DFT results

1. Ag3CaF6 (space group Cmmm): HSE calculated band gap 1.53 eV
2. InSrI2F (space group P4/nmm): optB86b-vdW volume 30.3 Å³/atom
3. TlBa2ReO6 (space group C2/m): r²SCAN net moment 0.00 μB/atom
4. Li3Ge (space group R-3m): r²SCAN energy of formation -0.38 eV/atom
5. BiAl4Ti6 (space group P4/nmm): r²SCAN energy of formation -0.38 eV/atom
6. uranium trialuminide (space group P63/mmc): r²SCAN volume 19.7 Å³/atom; vs measured: UAl3 (Pm-3m): volume 19.23 Å³/atom (diffraction)
7. CdBaO2 (space group P3121): r²SCAN energy of formation -1.99 eV/atom
8. BiMgNa (space group P-62m): r²SCAN shear modulus 21 GPa, Young's modulus 52 GPa
9. ZnBe3Li4Sb4 (space group I-42m): r²SCAN volume 17.8 Å³/atom
10. LiSr2Mg2AlN4 (space group P1): r²SCAN volume 13.5 Å³/atom
11. cobalt blue (CoAl2O4): r²SCAN+U volume 9.5 Å³/atom
12. La8Bi7O32As (space group P2): r²SCAN shear modulus 33 GPa, Young's modulus 91 GPa